Computed values

tetragonal BaGeP2 (I-42d), (110) surface plane, 10.2-Å-thick slab / HSE06 / theoretical E_gap 1.76 eV
hexagonal Y3AuAl3Ge2 (P-62m), (10-10) surface plane, 6.0-Å-thick slab / r2SCAN / density of states within about 0.2 eV of the Fermi energy 0.210 states/eV per atom
monoclinic Sc6PAs5 (C2/m), Ge_{As} defect (site 3 of 3), 1 out of 20 / HSE06 / density of states within about 0.4 eV of the Fermi energy 0.108 states/eV per atom
FeIr4Zn, thin (110)-oriented layer, thickness t ≈ 8 Å / PBEsol (remark: not the ground state) / lattice constant a 3.811 Å / b 11.12 Å / mean nearest-neighbor separation 2.568 Å / vertical height h between the lowest and highest atoms 6.090 Å
ScAgCr2O8 (I-4m2) / RS-DDH / theoretical largest gap near E_F 1.990 eV / theoretical highest occupied to lowest unoccupied eigenvalue gap 1.990 eV
trigonal InAl2NAs2 (P3m1), (11-20) surface plane, 5.8-Å-thick slab / PBEsol / surface energy 0.80 J/m2
calcium, thin (0001)-oriented layer, roughly 13 Å in thickness, outermost Ca sites occupied by Cd / HSE06 / E_vac − E_F 3.41 eV
rhombohedral dichromium carbide (R-3m) / HSE03 / theoretical E_gap 0.00 eV
rhombohedral Sc4C2F (R-3m) / PBEsol / lattice constant a 3.284 Å / c 33.02 Å / crystal density 3.600 g/cc / mean nearest-neighbor separation 2.264 Å / minimum interatomic distance 2.204 Å
rhombohedral Hf2Te3 (R-3), neutral N_{i} defect, 30-atom supercell / r2SCAN / density of states within about 0.4 eV of the Fermi energy 0.405 states/eV per atom
hexagonal LaIr (P63/mmc), (10-10) surface plane, 7.7-Å-thick slab / vdW-DF-cx (remark: doubtful: it includes the strain energy of another functional's geometry) / surface energy 1.37 J/m2
tetragonal Ba2IrO4 (P4/mmm), neutral V_{O} defect, 28-atom supercell / HSE06 (remark: not the ground state) / theoretical largest gap near E_F 1.222 eV / theoretical highest occupied to lowest unoccupied eigenvalue gap 1.222 eV / net μ_spin per cell 8 μB / maximum spin magnetic moment on a single atom 1.446 μB [experiment: Ba2IrO4 (I4/mmm): band gap 0.11 eV (film, 295 K, optical absorption edge)]
monoclinic RbNbOBr4 (C2), Ba_{Rb} defect, 1 out of 4 / LDA (remark: doubtful: it includes the strain energy of another functional's geometry) / substitutional energy -1.96 eV
Zr2PtSi2 (P4/mbm), Cu substituting for Pt, 1 in 6 / r2SCAN / substitutional energy 1.99 eV
tetragonal CaCo2B2N (I4/mmm), (100) surface plane, 6.9-Å-thick slab / r2SCAN / density of states within about 0.2 eV of the Fermi energy 0.340 states/eV per atom / maximum spin magnetic moment on a single atom 1.425 μB
monoclinic HgZn2SSe2 (Cm) / Stillinger-Weber (force field) (remark: without LO-TO splitting) / ω_max(Γ) 431 1/cm
PtSSe, 2D sheet / AM05 (remark: doubtful) / electron affinity (EA) 4.69 eV
monoclinic ordered YMo0.5W0.5As3 (Pm) / r2SCAN / crystal density 5.006 g/cc / mean nearest-neighbor separation 2.496 Å / lattice constant a 7.370 Å / b 4.257 Å / c 10.11 Å / cell angle beta (conventional cell) 108.4 °
cubic LiZrCu4 (F-43m) / MACE-MPA-0 (machine-learned potential) / formation enthalpy -0.11 eV per atom
YInSe3 (P3m1), sheet, 3 layers / r²SCAN+D3(BJ) / cleavage energy 0.54 J/m2
tetragonal LaScPd2 (P4/mmm), neutral Pd_{Sc} defect, pure-element reservoirs, 32-atom supercell / r²SCAN+SOC / energy of formation 0.93 eV
orthorhombic TlTaSe3 (Pnma) / AM05 (remark: doubtful: it includes the strain energy of another functional's geometry) / formation enthalpy -0.63 eV per atom
orthorhombic MnPt5Ni6 (Cmmm) / GAM (remark: doubtful: it includes the strain energy of another functional's geometry) / formation enthalpy -0.11 eV per atom
tetragonal HgTlCl (P4/nmm), (100) surface plane, 4.4-Å-thick slab / PBEsol / surface energy 0.18 J/m2
tetragonal Zr2NbCN2 (I4/mmm) / r²SCAN-L (remark: doubtful: it includes the strain energy of another functional's geometry) / formation enthalpy -1.46 eV per atom
tetragonal MnFePtNi3 (P4mm), (110) surface plane, 3.7-Å-thick slab / PBEsol / mean nearest-neighbor separation 2.412 Å / slab thickness between the outermost nuclei 2.043 Å / minimum interatomic distance 2.367 Å
Ba2MgO3 (C2/c), S substituting for O (site 1 of 4), 1 in 12 / r2SCAN / substitutional energy 2.29 eV
tetragonal LaNbPO (P4/nmm), S_{O} defect, 1 out of 8 / HSE06 / substitutional energy 4.24 eV
orthorhombic Hf3Ru4Ge (Pmmm), Si_{Ge} defect, 1 out of 4 / r2SCAN / density of states within about 0.4 eV of the Fermi energy 0.216 states/eV per atom
NbPtGe (P-6m2), (11-20) surface, 6.5 Å film / HSE06 (remark: doubtful: it includes the strain energy of another functional's geometry) / surface energy 1.79 J/m2
TaIr5 (Cmmm), (010) surface, 17.4 Å film / r²SCAN+rVV10 / theoretical E_gap 0.00 eV
tetragonal Y2RhPd (P4/mmm), Pt_{Pd} defect, 1 out of 8 / HSE06 / density of states within about 0.4 eV of the Fermi energy 0.462 states/eV per atom